Simulation summary

delta′-niobium(III) nitride (P63/mmc) | LDA | density of electronic states g(E) within roughly 0.4 eV on either side of the Fermi level 0.206 states/eV per atom
MoN (molybdenum mononitride) (P63/mmc), W substitutional on Mo (W_{Mo}) (site 2 of 2), 1-in-16 replacement | LAK | density of electronic states g(E) within roughly 0.4 eV on either side of the Fermi level 0.371 states/eV per atom
Pb4SOSeTe (P2/m) | MACE-MPA-0 (machine-learned potential) | volume 28.3 Å^3/atom
Fe2As (diiron arsenide) (P-62m) | r2SCAN | calculated bandgap energy 0.00 eV [observed: Fe2As (P4/nmm): band gap = 0 eV (metallic, no gap)]
Na2Se (disodium selenide) (I4/mmm) | PBE | calculated bandgap energy 2.03 eV
GaScAl2N4 (Pm) | PET-OMat-S (machine-learned potential) | volume 11.8 Å^3/atom
cuprostibite (dicopper antimonide), Bi substitutional on Sb (Bi_{Sb}), 1-in-8 replacement | PBEsol | unit cell dimension a 3.970 Å | cell parameter along the c axis 6.082 Å | average distance from the dopant site to its 9 nearest neighbors 2.809 Å | atomic volume change ΔΩ/Ω0 1.142 %
(110)-oriented Ti2GaAl surface (Pmmm), 4.6 Å thin film | PBE | surface formation energy 1.67 J/m²
α-quartz silicon(IV) oxide | HSE06@PBE | calculated minimum vertical band gap 7.998 eV [observed: SiO2 (P42/mnm): optical gap = 8.75 eV (single crystal, 290 K, optical absorption threshold)]
(110)-oriented Pb4SnSe5 surface (I4/mmm), 9.1 Å thin film | r2SCAN (remark: doubtful: it includes the strain energy of another functional's geometry) | surface formation energy 0.27 J/m²
ZrWCO (R3m), Hf substitutional on Zr (Hf_{Zr}), 1-in-7 replacement | PBE | density of electronic states g(E) within roughly 0.4 eV on either side of the Fermi level 0.330 states/eV per atom
TaNbCr4 (F-43m), Zr substitutional on Ta (Zr_{Ta}), 1-in-4 replacement | r2SCAN | density of electronic states g(E) within roughly 0.4 eV on either side of the Fermi level 0.916 states/eV per atom
NaAgSc2Te3Se (P4/mmm) | PET-MAD-S 1.6 (machine-learned potential) | elastic modulus C44 21.03 GPa | highest phonon frequency at q = 0 for the cell used in the calculation 230.2 cm^-1 | Hill-averaged Poisson ratio 0.302 | longitudinal wave speed cL in a polycrystal 4.259 km s⁻¹ | vt (polycrystal) 2.270 km s⁻¹ | elastic-constant Debye temperature TD 255.9 K
(001)-oriented FeB-type titanium monoboride surface, 9.1 Å thin film | PBEsol | electron work function 3.73 eV
OsSbS (P21/c) | r2SCAN | calculated bandgap energy 1.36 eV [observed: band gap = 1.2 eV (thermal gap, from data above 700 K, resistivity vs temperature)]
(110)-oriented Na2PS3 surface (C2/m), 16.7 Å thin film | PBEsol | surface formation energy 0.18 J/m²
CdZnO2 (P3m1), (11-20) surface, 6.8 Å film | PBEsol | IP 5.86 eV
Pd3AuSn2 (P-3m1) | PBEsol | unit cell dimension a 4.543 Å | cell parameter along the c axis 5.690 Å
WMoS3Se (P3m1), Cl substitutional on S (Cl_{S}) (site 2 of 3), 16.7% Cl-doped | r2SCAN | calculated HOMO-LUMO energy gap ΔEHL 0.000 eV
In2TeSe (Cm), free-standing 2D crystal, number of layers: 1 | PBE+D3(BJ) | cleaving energy 0.30 J/m²
Ru4Co2CuNiAl4 (C2/m) | LDA | density of electronic states g(E) within roughly 0.4 eV on either side of the Fermi level 0.994 states/eV per atom | spin polarisation near the Fermi level -12.18 % | largest local magnetic moment (spin contribution) 0.750 μ_B
TiIrO4, (100)-oriented film, ~10 Å thick ({110} of the parent tetragonal lattice), outermost O replaced by Se | PBEsol | electron work function 5.82 eV
MgGeO3 (C2/m), (100) surface, 16.0 Å film | PBEsol | calculated bandgap energy 2.06 eV [observed: bulk MgGeO3 (Pbca): optical gap = 5.68 eV (polycrystal, 295 K, diffuse reflectance)]
GaTe, S substituting for Te in a sheet, 1 in 18 | PBEsol | IP 5.40 eV
Ga3Al5Sb8 (Cm) | TPSS | direction-averaged hole mass mh (harmonic mean) 0.118 m_e
Sc2GaAl3N6 (Cm), neutral N vacancy defect (Vac_{N}) (next to 1 Al, 1 Ga and 2 Sc), simulation box of 36 atoms | PBEsol | total spin magnetic moment of the cell 1 μ_B | largest local magnetic moment (spin contribution) 0.074 μ_B
Ta6C2N (P312) | optB88-vdW | density of electronic states g(E) within roughly 0.4 eV on either side of the Fermi level 0.346 states/eV per atom
CaMgTe2 (P3m1), (11-20) surface, 11.8 Å film | HSE06 | calculated minimum vertical band gap 3.244 eV
SbTiO3 (R3m), (11-20) surface, 5.6 Å film | r2SCAN | magnetization M 0.20 Bohr magnetons per atom
WMoO4, Cr substituting for Mo in a sheet, 1 in 6 | r2SCAN (remark: doubtful) | IP 6.81 eV
Mo4SSe7 (Cm), free-standing 2D crystal, number of layers: 1 | HSE06@PBE | calculated minimum vertical band gap 1.927 eV
(110)-oriented zincblende scandium(III) nitride surface, 8.6 Å thin film | r2SCAN | CBM depth below vacuum 1.92 eV